Compound	Symmetry	System	Theory	V/N [Å3/atom]	measured
Sr2CaGa6	P6/mmm, hexagonal	-	r²SCAN	24.8	-
NaLiZnCl4	Pna21	-	r2SCAN+rVV10	24.5	-
Lu2ZrSe4	Cmmm, orthorhombic	-	r2SCAN+rVV10	23.9	-
MgOsGa2	P42/mnm, tetragonal	-	GGA-PBE	18.6	-
ScSbO3	R-3, rhombohedral	-	r2SCAN+D4	16.2	-
Ba3TbHg3Tl	P4mm	-	r²SCAN	33.3	-
Zn4Si4Sb3As5	P1	-	r²SCAN	23.6	-
CsTi2(PO3F)2(PO4)F2	P2/c, monoclinic	-	r²SCAN	15.9	-
Sr2YPaO6	Fm-3m, cubic	-	r²SCAN	16.5	-
LiRhS2	P-3m1, trigonal	-	r²SCAN	15.7	-
LiInGeS4	Pc, monoclinic	-	r2SCAN+rVV10	23.1	-
BaCu2As2	P4/nmm	-	r²SCAN	19.9	-
LiNbWO6	R3	-	HSE06	11.7	LiNbWO6 (P-421m): volume 11.29 Å³/atom (diffraction)
YNi4B4	P42/nmc, tetragonal	-	r²SCAN	9.8	-
ζ′-Au5Sn	-	-	r²SCAN	18.4	volume 17.88 Å³/atom (diffraction)
La2Ag2Ti3O10	I4/mmm, tetragonal	-	r²SCAN	12.5	volume 12.43 Å³/atom (diffraction)
BaTiSi3O9	P63, hexagonal	-	r²SCAN	14.1	BaTiSi3O9 (P-6c2): volume 13.31 Å³/atom (diffraction)
In(SH)S	P3m1, trigonal	-	r²SCAN	20.2	-
iodine	I4/mmm, tetragonal	spin-unpolarized	r2SCAN+D4	39.2	I (Cmce): volume 42.63 Å³/atom (diffraction)
KCu2NbSe4	Ama2, orthorhombic	-	r2SCAN+rVV10	25.3	volume 25.42 Å³/atom (diffraction)
clinopyroxene MgGeO3	C2/c	-	r2SCAN+rVV10	10.8	volume 10.88 Å³/atom (293 K, diffraction)
LaCuOTe	P4/nmm	-	r²SCAN	20.5	-
tin selenide	P63mc, hexagonal	-	HSE06+D3	27.3	SnSe (Fm-3m): volume 27.27 Å³/atom (diffraction)
AgErTe2	P-421m, tetragonal	-	r2SCAN+rVV10	28.6	-